Computed values

At the GW (G0W0@PBE) level, NbCoSn (#216) (biaxially strained by -1.5% in the (001) plane) shows a theoretical energy gap of 0.91 eV. According to DFT-PBE, lanthanum yttrium oxide (#156) (biaxially strained by -3.6% in the (11-20) plane, cell otherwise fixed) has a lowest q = 0 optical phonon frequency ν_opt (minus sign if imaginary) of 126.8 1/cm, an average electronic part of the relative permittivity of 4.697 and a directionally averaged long-wavelength refractive index of 2.167. At the DFT-PBE level, ScBN2 (#59) shows an average volume per atom of 9.8 Å³/atom. At the DFT (LDA) level, Ga3AlAs4 (#156) (pressure: 2 GPa) shows a theoretical energy gap of 0.76 eV. When Ga0.75Al0.25As (alloy, F-43m) is measured, the band gap is 1.81 eV (film, 300 K, direct, reflectivity). At the vdW-DF-cx level, MgCdTe2 (R3m) shows an average volume per atom of 34.6 Å³/atom. At the DFT-PBEsol level, lithium peroxide (#189) (remark: without LO-TO splitting) shows an ω_max(Γ) of 899 1/cm. Measurements on LiO (P63/mmc) find a highest zone-centre phonon of 790 cm⁻¹ (powder, Raman). According to PET-OMat-S (machine-learned potential), CoNiSn (#156) has an average volume per atom of 13.8 Å³/atom. In experiments on CoNiSn (P63/mmc), the volume is 12.76 Å³/atom (diffraction). According to DFT-PBEsol, iron diboride (#62) (biaxially strained by +2% in the (010) plane, cell otherwise fixed) has a lowest q = 0 optical phonon frequency ν_opt (minus sign if imaginary) of 237.7 1/cm.